Simulation summary

Q: What does PBE0@PBE give for InGaAlP₃ [Cm] ((100)-plane biaxial strain: +0.8%)?
A: The calculated E_g^dir is 3.007 eV.

Q: What does PBEsol give for Sn₃Ge₃N₈ [R-3m] ((0001)-plane biaxial strain: +2.25%)?
A: The E_strained − E_unstrained is 15.69 meV/atom and the average in-plane stress (tensile positive) is 9.498 GPa.

Task: estimate the LDA result for SnGeSe₄ [P-3m1].
Answer: N(E) within ~0.2 eV of E_F 0.192 states/eV per atom

Q: What does PBE give for In₂Ga₂P₃Sb [Amm2] (remark: doubtful: it includes the strain energy of another functional's geometry)?
A: The E_f is -0.21 eV atom⁻¹.

Task: estimate the PBEsol result for LaYCo₂O₆ [P-3m1] (remark: not the ground state).
Answer: mass density 5.735 g/cm3, mean NN distance 1.956 angstrom, lattice constant a 3.717 angstrom, lattice parameter c 10.69 angstrom and average Co-site bond length (2 nearest neighbors) 1.774 angstrom

Task: estimate the HSE06 result for GaInN2 [P4/nmm].
Answer: calculated bandgap energy 1.45 eV
Measurements on In0.5Ga0.5N (alloy, wurtzite, P63mc) find a band gap of 1.75 eV (film, 295 K, optical absorption).

Task: estimate the PBE+D3 result for Al₂AsSb [R3m] ((0001)-plane biaxial strain: +1.6%, cell clamped out of plane) (remark: doubtful: it includes the strain energy of another functional's geometry).
Answer: E_strained − E_unstrained 11.92 meV/atom

Task: estimate the MACE-MPA-0 (machine-learned potential) result for Co₆Zn₂BN [P4/mmm].
Answer: cell volume per atom 10.7 Å³ per atom

Task: estimate the PET-OMat-S+D3(BJ) (machine-learned potential) result for Ta₃NbSe₁₆I₂ [F222] ([001] axis strained uniaxially by -1%).
Answer: E_strained − E_unstrained 0.530 meV/atom and uniaxial normal stress (compression negative) -0.664 GPa

Q: What does optB88-vdW give for ZrTiN₂ [R-3m]?
A: The calculated bandgap energy is 0.00 eV.

Q: What does GW (G0W0@PBE) give for MgScSe2I [I-4m2] (+2.25% shear strain between [001] and [100])?
A: The calculated bandgap energy is 3.17 eV.

Q: What does LDA give for a freestanding sheet of thallium iodide (TlI)?
A: The CBM effective mass is 0.21 m_0.